We ran SevenNet-0 (machine-learned potential) on LaLuAl2O6 (space group P4/mmm) and found that its volume is 10 Å³/atom.
When Bi7AsSe4 (space group P3m1) is calculated with GFN1-xTB (tight binding), the volume is 27 Å³/atom.
When MgZn5O6 (space group P3m1) (uniaxial strain ∥ [1-100]: +3%) is calculated with PBEsol, the volume is 12 Å³/atom.
When HfVCr4 (space group P-3m1) is calculated with PBE, the volume is 14 Å³/atom.
We ran PBE+D3(BJ) on Sn4S3Se2Te3 (space group Pm) and found that its volume is 27 Å³/atom.
When RhAuPb4 (space group I422) (-1% isotropic strain within the (001) plane) is calculated with PET-OMat-S (machine-learned potential), the volume is 24 Å³/atom.
We ran r2SCAN on luzonite Ga0.75Al0.25As (space group P-43m) (+2.4% isotropic strain within the (001) plane) and found that its volume is 23 Å³/atom.
When CaBeTiPb2 (space group P4/nmm) is calculated with PBE, the volume is 24 Å³/atom.
We ran PBEsol on InGaSe3 (space group R32) and found that its volume is 23 Å³/atom.
When NaScMnO4 (space group Imma) is calculated with PBE+U, the volume is 12 Å³/atom.
When B1 yttrium monoselenide (+1.2% isotropic strain within the (001) plane) is calculated with PBEsol, the volume is 24 Å³/atom. Experimentally, unstrained YSe (Fm-3m) has a volume of 23.19 Å³/atom (diffraction).
We ran PBEsol on MgScPtSi (space group P6_3mc) (uniaxial strain ∥ [1-100]: -3%) and found that its volume is 17 Å³/atom.
We ran rev-vdW-DF2 on ordered NbSSe0.5Te0.5 (space group P3m1) and found that its volume is 22 Å³/atom.
We ran PBEsol+D3(BJ) on ordered Hg0.5Cd0.5Se (space group P3m1) (at 3 GPa) and found that its volume is 26 Å³/atom.
We ran EAM (force field) on CoNi2Cu (space group R3m) and found that its volume is 11 Å³/atom.
We ran PET-OMAD-S (machine-learned potential) on filled skutterudite LaOs4Sb12 (at 4 GPa) and found that its volume is 23 Å³/atom.